Simulation summary

Q: What does vdW-DF2 give for Au₂LaPt₃ (#65)?
A: The density of electronic states g(E) within roughly 0.2 eV on either side of the Fermi level is 0.466 states/eV per atom.

Task: estimate the rVV10 result for PtS₂Se₂Sn (#12).
Answer: E_form -0.39 eV atom⁻¹

Task: estimate the HSE06 result for Ag₂GaSrZn (#44).
Answer: computed E_gap 0.00 eV

Task: estimate the EV93 result for C₄CdHgN₄S₄ (#82).
Answer: average high-frequency dielectric constant 3.342, orientationally averaged refractive index in the long-wavelength limit 1.828 and extraordinary minus ordinary refractive index -0.217
Measurements on C4CdHgN4S4 (I-4) find a refractive index of 2.003 (at 530 nm, in the basal plane, 300 K).

Task: estimate the N12 result for HfPdZn₄ (#123).
Answer: density of electronic states g(E) within roughly 0.2 eV on either side of the Fermi level 0.458 states/eV per atom

Q: What does MS0 give for GaAlNP (Pmc21)?
A: The CBM effective mass is 0.27 m_e.

Q: What does MACE-MPA-0 (machine-learned potential) give for HgSTe₄Zn₄ (#82)?
A: The lowest zone-center optical phonon frequency (negative if imaginary) is 41.92 cm⁻¹.

Task: estimate the PBEsol result for GaInN₃Sc (#44).
Answer: lowest zone-center optical phonon frequency (negative if imaginary) -96.89 cm⁻¹, average high-frequency dielectric constant 9.468 and orientationally averaged refractive index in the long-wavelength limit 3.077

Task: estimate the r2SCANh+SOC result for In4P2AsSb (P3m1).
Answer: volume per atom 28.4 Å³ per atom

Q: What does r2SCAN give for CuGa₂Zr (#123) (1.5 GPa) (remark: without LO-TO splitting)?
A: The highest optical phonon frequency at Γ is 260 cm⁻¹.

Task: estimate the SevenNet-l3i5 (machine-learned potential) result for Al₄CuTi (#65).
Answer: E_form -0.11 eV atom⁻¹

Q: What does optB86b-vdW give for Bi₂SSe₂ (#166)?
A: The computed smallest direct gap is 0.191 eV.

Task: estimate the LDA result for OsSi2 (P4/mmm) (remark: without LO-TO splitting).
Answer: highest optical phonon frequency at Γ 581 cm⁻¹

Q: What does r2SCAN give for rock-salt InAs (Fm-3m) (-1.5% uniaxial strain along [110])?
A: The volume per atom is 22.8 Å³ per atom.
Experimentally, unstrained InAs (F-43m) has a volume of 27.79 Å³/atom (diffraction).

Task: estimate the r2SCAN result for Ba₄OP₂ (#64) (+1% (001) biaxial strain).
Answer: maximum first-shell bond length around oxygen 2.999 angstrom and strain component in the direction normal to (001) -1.064 %

Task: estimate the HSE06 result for InSnZr₂ (#123).
Answer: B0 102 GPa

Q: What does HSE06 give for MnO₆SnSr₂ (#87) (-2.4% (001) biaxial strain)?
A: The magnetic moment is 0.30 μB/atom.

Q: What does GFN1-xTB (tight binding) give for Ag₂HgI₄ (#121)?
A: The volume per atom is 38.2 Å³ per atom.
Measurements on Ag2HgI4 (I-4) find a volume of 36.01 Å³/atom (diffraction).

Q: What does rev-vdW-DF2 give for Al₉NbTi₂ (#69) (remark: doubtful: it includes the strain energy of another functional's geometry)?
A: The E_form is -0.41 eV atom⁻¹.

Task: estimate the PET-OMAD-S (machine-learned potential) result for Ba6Sr2CaZn3 (Cmm2).
Answer: Hill shear modulus 10.21 GPa, polycrystalline Young's modulus (Hill) 24.28 GPa, highest zone-center phonon frequency of the computed cell 128.7 cm⁻¹, mixing energy relative to Ba₂SrZn and Ba₂CaZn in the P4mm structure 1.720 meV/atom, Poisson's ratio νH in the Hill approximation 0.189 and longitudinal sound velocity vl (polycrystalline) 2.543 km/s

Task: estimate the TPSSh result for Cu₃NbSeTe₃ (#160).
Answer: computed E_gap 1.48 eV

Task: estimate the LDA result for As₂BiO₈Sc (#30).
Answer: volume per atom 11.5 Å³ per atom

Task: estimate the r2SCAN+rVV10 result for BeAg2GeTe4 (I-42m) (remark: doubtful: it includes the strain energy of another functional's geometry).
Answer: E_form -0.11 eV atom⁻¹

Q: What does PBEsol give for B₂InSeZr₄ (#187)?
A: The B0 is 118 GPa.